DFT results

We ran r2SCAN meta-GGA on C15 Pt2Ce and found that its formation energy is -1.13 eV/atom.

When Sc2Al (P63/mmc) is measured, a = 4.888, c = 6.166 Å (Ni2In type, powder, X-ray diffraction). We ran PBE+D3 on Sc2Al in P63/mmc and found that its lattice constant a is 4.834 Å and its lattice constant c is 6.062 Å.

Experiment gives CrCl3 (rhombohedral low-temperature phase, R-3) a saturation moment per atom of 0.75 μB (in a saturating field, 2 K, magnetization). We ran r2SCAN+U+rVV10 on monoclinic chromic chloride and found that its net magnetic moment is 0.75 μB/atom.

Experiment gives CaCO3 (R-3c) a static permittivity of 8 (calcite, typical rounded value, at MHz to GHz). We ran r2SCAN+D3 on calcite calcium carbonate in R-3c and found that its static dielectric constant is 8.7.